DFT results

Within r²SCAN+D3(BJ), Br2GdH (P63/mmc) is found to have a volume of 22.6 Å³/atom.
Within GGA-PBEsol, C3Ta3VW2 (P3m1) is found to have a volume of 12.7 Å³/atom.
Within PBEsol+D3, BaF6Sn (Fm-3m) is found to have a volume of 23.6 Å³/atom.
Within revTPSS, O6Ru2Sr (P-31m) is found to have a volume of 13.8 Å³/atom.
Mo3O12W (P1) (-3% biaxial strain in the (001) plane) was studied in r²SCAN, where its volume equals 12.7 Å³/atom.
Within r²SCAN+SOC, HgSe2Zn (Cm) (at 4 GPa) is found to have a volume of 24.2 Å³/atom.
BaO6PdPt2 (Cmmm) was studied in MACE-MPA-0 (machine-learned potential), where its volume equals 13.4 Å³/atom.
AsNaSr (F-43m) was studied in r²SCAN, where its volume equals 31.1 Å³/atom. Experimentally, AsNaSr (P-62m) has a volume of 27.04 Å³/atom (diffraction).
Within rev-vdW-DF2, zircon-type O4VY is found to have a volume of 13.4 Å³/atom. Experimentally, it has a volume of 13.28 Å³/atom (diffraction).
Within r²SCAN, Cu3O2S2Sr (Amm2) is found to have a volume of 17.4 Å³/atom.
Within r²SCAN, Be5Zn (F-43m) is found to have a volume of 9.0 Å³/atom.
Within LDA, Cs2AuAs (Cmcm) (-0.75% biaxial strain in the (001) plane) (remark: doubtful: it relaxed to a cell whose proportions differ from the given one's by over 8%) is found to have a volume of 31.7 Å³/atom.
Cs4Li2Na2SeTe3 (Fmm2) was studied in PET-OMat-S (machine-learned potential), where its volume equals 37.5 Å³/atom.
Within PET-OMAD-S (machine-learned potential), H2RbSi (C2) is found to have a volume of 23.3 Å³/atom.
Within r²SCAN, AlCaH6Na (F-43m) is found to have a volume of 10.1 Å³/atom.
Within r²SCAN, Ag2GeMgS4 (I-42m) is found to have a volume of 22.4 Å³/atom.
Within PET-OMat-S (machine-learned potential), Fe2Mn (Cmcm) (+2.4% biaxial strain in the (100) plane) is found to have a volume of 10.7 Å³/atom.
CaGa4La (Imm2) was studied in r²SCAN+SOC, where its volume equals 22.1 Å³/atom.
C2N4Si (Pn-3m) (at 3 GPa) was studied in PET-OMAD-S (machine-learned potential), where its volume equals 20.6 Å³/atom.
NbP2 (C2/m) was studied in HSE, where its volume equals 15.7 Å³/atom.
Within GGA-PBEsol, Lu3O4ScTe3 (Amm2) is found to have a volume of 18.5 Å³/atom.
AlAs4BGaIn (Pm) was studied in AM05, where its volume equals 21.9 Å³/atom.
Within r²SCAN, HfNb3S6 (R-3) is found to have a volume of 21.4 Å³/atom.
Within r²SCAN, GeMoO8Y2 (I-4) is found to have a volume of 11.9 Å³/atom.
Al5PBi2Sb2 (R3m) was studied in r²SCAN, where its volume equals 28.6 Å³/atom.
Within r²SCAN, ZnTe (F-43m) (-1.2% uniaxial strain along [110]) is found to have a volume of 28.4 Å³/atom. When unstrained ZnTe (F-43m) is measured, the volume is 28.22 Å³/atom (diffraction).
Cd2Pb4S3Se3 (C2/m) (+1.5% uniaxial strain along [010]) was studied in HSE, where its volume equals 26.0 Å³/atom.
Ca2Zn2Al (Immm) was studied in PET-MAD-S 1.6 (machine-learned potential), where its volume equals 22.8 Å³/atom.
antifluorite Ca2Ge was studied in PET-OMat-S (machine-learned potential), where its volume equals 31.2 Å³/atom. In the lab, Ca2Ge (P63mc) shows a volume of 31.39 Å³/atom (diffraction).
Within HSE, Au4CuNi (P4/mmm) is found to have a volume of 15.4 Å³/atom.
Within GGA-PBEsol, Mo4NbTa (Cmmm) is found to have a volume of 16.0 Å³/atom.
Within SCAN+rVV10, Al4AsS3 (I4/mmm) is found to have a volume of 17.1 Å³/atom.